Computed values

## Cu2C5NH4SBr [Pc, #7]
r2SCAN results
volume: 13.0 Å³/atom
experiment: volume 13.11 Å³/atom (298 K, diffraction)